DFT results

When BaZrO3 in Imma is calculated with DFT (r2SCAN), the E_form is -3.60 eV atom⁻¹. In the lab, BaZrO3 (Pm-3m) shows a formation enthalpy of -1780 kJ/mol (298 K, Barin's thermochemical tables).
We ran DFT (r2SCAN) on Ba3Rh2Sn3 in Cmcm and found that its E_form is -0.64 eV atom⁻¹.
When Ti2Co3Ni3 in Pmmm is calculated with DFT (r2SCAN), the E_form is -0.31 eV atom⁻¹.
When RaCeO3 in Imma is calculated with DFT (r2SCAN), the E_form is -3.37 eV atom⁻¹.
We ran r2SCAN+U+rVV10 on CrVO2Cl2 in Pmm2 and found that its E_form is -2.01 eV atom⁻¹.
We ran r2SCAN+rVV10 on C10H14S2 in C2/c and found that its E_form is -0.07 eV atom⁻¹.
We ran r2SCAN+U on CaInCr2O8 in I-4m2 and found that its E_form is -2.05 eV atom⁻¹.
We ran r2SCAN+rVV10 on CsTi2Br9 in P2/c and found that its E_form is -1.50 eV atom⁻¹.